Experiment gives SrTeO3 (C2) a volume of 17.89 Å³/atom (295 K, diffraction). Within HSE06, strontium tellurite (P2_1/c) is found to have a volume of 17.3 Å³ per atom. K6O (P6_3/m) was studied in r²SCAN, where its mean interband contribution to Im ε between 800 and 2500 nm equals 3.1, its spectrally averaged (700–1350 nm) volume-normalised absorption of a small nanosphere in water equals 67.1 μm² per μm³ and its spectrally averaged (400–700 nm) volume-normalised absorption of a small nanosphere in water equals 24.5 μm² per μm³. Within HSE06, CdBe5Se6 (P-4m2) is found to have a formation energy from the elements of -0.86 eV atom⁻¹. The (110) facet of Cu3AlGeS5 (Cc) was studied in r²SCAN (remark: may be polar), where its surface formation energy equals 0.54 J m-2. Ba12PdAu6 (R-3) was studied in r²SCAN, where its compression modulus equals 20 GPa. Within r2SCAN+U, BaCu2O2 (I41/amd) is found to have a modulus of rigidity (G) of 23 GPa and a Young's modulus of 63 GPa. GeSiBr (P-3m1) (temperature: 300, bands: hse06, carriers: electrons, doping: 19) was studied in perturbation theory (r2SCAN), where its ε_inf specified in the AMSET settings equals 7.3. Within r2SCANh, Mg2ZnP2 (P3m1) is found to have an electronic dielectric constant of 8.81, a frequency of the softest optical mode at the Brillouin-zone center of 122 1/cm and a top of the phonon spectrum at Γ with the LO–TO correction applied of 412 1/cm.